According to r2SCAN meta-GGA, orthorhombic InS (space group Pnnm, no. 58) (-2.4% (100) biaxial strain) has a cell length a of 4.948 Å, a b-axis length of 10.39 Å, a unit cell dimension c of 3.867 Å, a volumetric mass density of 4.905 g/cc, a mean NN distance of 2.514 Å and a minimum distance from S to its nearest neighbors of 2.514 Å. In the lab, InS (Pnnm) shows a = 4.443, b = 10.642, c = 3.94 Å (diffraction, on the paper's own axes). In the lab, unstrained InS (Pnnm) shows a density of 5.18 g/cm³.

According to r2SCAN+D3(BJ), orthorhombic Y4Se3SCl4 (space group Fmm2, no. 42) has a cell length a of 8.057 Å, a b-axis length of 11.09 Å, a unit cell dimension c of 15.07 Å, a volumetric mass density of 3.779 g/cc, a mean NN distance of 2.705 Å and a minimum distance from Y to its nearest neighbors of 2.655 Å.

At the r2SCAN meta-GGA level, trigonal Ge3Si (space group P3m1, no. 156) (+1% (0001) biaxial strain) shows a cell length a of 3.988 Å, a unit cell dimension c of 6.507 Å, a volumetric mass density of 4.558 g/cc, a mean NN distance of 2.429 Å, a minimum distance from Ge to its nearest neighbors of 2.416 Å and a longest Ge–neighbour distance in the first coordination sphere of 2.471 Å.

At the DFT (PBEsol) level, tetragonal CaAgAsO4 (space group I-4, no. 82) shows a cell length a of 5.551 Å, a unit cell dimension c of 7.959 Å, a volumetric mass density of 3.885 g/cc and a mean NN distance of 1.870 Å.

At the r2SCAN+D3(BJ) level, CoO2 (space group R-3m) shows a cell length a of 2.775 Å, a unit cell dimension c of 13.20 Å, a volumetric mass density of 5.146 g/cc, a mean NN distance of 1.852 Å and a Co–neighbour distance averaged over the 6 closest atoms of 1.852 Å.

According to DFT (PBEsol), 1T-PdSe2 (at 15 gigapascals) has a cell length a of 3.633 Å, a unit cell dimension c of 4.410 Å, a volumetric mass density of 8.711 g/cc, a mean NN distance of 2.457 Å, a minimum distance from Pd to its nearest neighbors of 2.457 Å and a longest Pd–neighbour distance in the first coordination sphere of 2.457 Å. In experiments on PdSe2 (distorted pyrite-type orthorhombic, Pbca) at ambient pressure, the density is 6.77 g/cm³.

At the r2SCAN meta-GGA level, Zn3HgW2O8 (space group P1) (+1.2% uniaxial strain along [001]) shows a cell length a of 4.788 Å, a b-axis length of 6.718 Å, a unit cell dimension c of 7.070 Å, a volumetric mass density of 7.533 g/cc, a mean NN distance of 1.900 Å and a minimum distance from Hg to its nearest neighbors of 2.356 Å.

At the r2SCAN+D3(BJ) level, CdI2-type SnSe2 shows a cell length a of 3.824 Å, a unit cell dimension c of 6.229 Å, a volumetric mass density of 5.822 g/cc, a mean NN distance of 2.712 Å and a Sn–neighbour distance averaged over the 6 closest atoms of 2.712 Å. Measurements on it find a = 3.811, c = 6.137 Å (powder X-ray diffraction) and a density of 6.01 g/cm³ (trigonal).